Computed values

Compound; Symmetry; Case; experiment; Functional; Remark; Theoretical minimum vertical band gap [eV]
orthorhombic KLaTi₂O₆; #38; -; -; r2SCAN; -; 2.494
Sc2InGaSe6; R3; +2% biaxial strain in the (0001) plane; -; r²SCANh; -; 1.412
tetragonal NaSb₂NbO₆; #99; under an applied pressure of 1 GPa; -; HSE06@PBE; -; 2.290
monoclinic Ag₆STeCl₂; #5; -; -; r²SCAN+rVV10; -; 0.829
M'-type yttrium tantalate; -; -1.5% (001) biaxial strain; unstrained YTaO4 (C2/c): optical gap = 5.0 eV (single crystal, absorption edge from Tauc plots of polarized transmittance); HSE06@PBE; -; 6.391
orthorhombic AuCuO; #67; -; -; HSE06; doubtful: the step to a band edge, which was taken from another method's bands, may not hold here; 1.385
hexagonal WMoS₂Se₂; #187; uniaxially strained by +2% along [11̄00], zero transverse strain; WMoS2Se2 (alloy, P63/mmc): optical gap = 1.74 eV (nanostructure, UV-Vis absorbance); LDA; -; 1.138
monoclinic SnGe₃Se₄; #6; -; -; HSE03; -; 1.197
SrPbTi2O6; P4/mmm; -; -; HSE06; -; 3.373
trigonal CdZnTe₂; #156; -; -; PBE; -; 0.634
monoclinic InScAl₂O₆; #14; -1% (001) biaxial strain; -; HSE06; -; 3.618
InGaP2; Cm; +1.5% uniaxial strain along [100], other dimensions held; unstrained Ga0.5In0.5P (alloy, F-43m): band gap = 1.9 eV (298 K, direct, random alloy (disordered Ga/In)); PBE0@PBE; -; 2.011